Computed values

Gd(OH)S·H2O (Cm, No. 8) by r2SCAN+rVV10 -> calculated lowest direct bandgap 3.43 eV
InBF4 (Pnma) by r²SCAN -> calculated band gap 4.7 eV
Rb2SnTeO6 (P-31c, No. 163) by r²SCAN -> volume per atom 17 A^3/atom
monoclinic Li2ZrO3 by r²SCAN -> volume per atom 10 A^3/atom
spinel Dy2CdS4 by r²SCAN (remark: 4f levels left out) -> calculated band gap 1.5 eV [experimental value: band gap 2.5 eV (spinel)]
scheelite-type NaCeMo2O8 (I-4, No. 82) by r²SCAN -> largest atom-resolved magnetic moment 0.94 μB, Js 0.07 T, lowest energy among non-FM spin configurations, referenced to FM 0.0 meV per magnetic atom
Ti4Nb13 (I4/m, No. 87) by r²SCAN -> volume per atom 18 A^3/atom
CdTcI2Cl4 (P-1, No. 2) by HSE06+D3 -> calculated band gap 0.9 eV
YRhBi (P-62m, No. 189) by r²SCAN -> volume per atom 22 A^3/atom
CuNbS2 (P-6m2, No. 187) by r²SCAN -> ρ 5.10 g/cm3, signed distance to the hull of all other phases (positive above) 88 meV atom⁻¹, crystal binding energy relative to isolated atoms 4.98 eV/atom
FeThI4Br2 (C2/m, No. 12) by r2SCAN+U -> largest atom-resolved magnetic moment 3.60 μB, Js 0.00 T, lowest energy among non-FM spin configurations, referenced to FM -1 meV per magnetic atom
Y5Mg3H6 (P4mm) by r²SCAN -> volume per atom 17 A^3/atom
Eu4Ti3O10 (I4/mmm, No. 139) by GGA-PBE -> E_f -3.1 eV/atom
Mg3NiO4 (P4/mmm) by r2SCAN+U -> volume per atom 9 A^3/atom
Mn3Cr2S6 (C2/m, No. 12) by r2SCAN+rVV10 -> largest atom-resolved magnetic moment 4.17 μB, Js 0.00 T, lowest energy among non-FM spin configurations, referenced to FM -34 meV per magnetic atom
RbCaLuSe3 (P3m1) by r2SCAN+rVV10 -> magnetization M 0.0 μB/atom
Na3MgNbO5 (C2/c, No. 15) by r²SCAN -> magnetization M 0.0 μB/atom
GdAgS2 (R-3m, No. 166) by r2SCAN+rVV10 -> volume per atom 21 A^3/atom [experimental value: GdAgS2 (P21): volume 22.65 Å³/atom (diffraction)]
In2WO6 (Pbcn, No. 60) by r²SCAN -> volume per atom 12 A^3/atom
Ta5Cu3Si5 (Cm) by GGA-PBE -> E_f -0.3 eV/atom
Mn2NiSi6 (Pmmm) by r²SCAN -> E_f -0.2 eV/atom
RbNiMoF6 (F-43m, No. 216) by r²SCAN -> ρ 4.35 g/cm3, signed distance to the hull of all other phases (positive above) 45 meV atom⁻¹, crystal binding energy relative to isolated atoms 4.39 eV/atom
Ba2ZnAs2 (Ibam), temperature: 300, doping: 20 by scattering in proportion to the density of states in r2SCAN -> S (n-type, 10²⁰ cm⁻³, 300 K, τ ∝ 1/DOS) -25 μV K⁻¹, p-type Seebeck coefficient S (10²⁰ cm⁻³, 300 K, DOS-proportional scattering) 203 μV K⁻¹
Ga2TeSe4 (I4/m, No. 87) by r²SCAN -> magnetization M 0.0 μB/atom
NiPdSi (P4/nmm, No. 129), without spin polarization by r²SCAN -> calculated band gap 0.0 eV
NaBiTi2O6 (Pmc2_1, No. 26) by HSE -> calculated lowest direct bandgap 3.85 eV [experimental value: Na0.5Bi0.5TiO3 (alloy, R3c): optical gap 3.03 eV (ceramic, direct-gap Tauc extrapolation, UV-visible Tauc plot)]
NaAlH4 (P-1, No. 2) by GGA-PBE -> G-modulus 3 GPa, Young's modulus (Y) 7 GPa
GaCrSe2 (R-3m, No. 166) by r²SCAN (remark: the magnetic order is undecided) -> magnetization M 0.8 μB/atom
Cr2VWO8 (C2/m, No. 12), transition: Curie by PBE+U fit to orders -> Curie-Weiss temperature from energy mapping 103 K, magnon band width W_mag (fit to spin configurations) 126 meV, Dsw (energy-mapping method) 69 meV Å²
TiSi5O12 (I222) by r²SCAN -> volume per atom 14 A^3/atom
Mg2NiSi (P63/mmc) by GGA-PBEsol -> E_f -0.2 eV/atom
Na3CuZn2As3 (P-62m, No. 189) by r2SCAN+rVV10 -> volume per atom 21 A^3/atom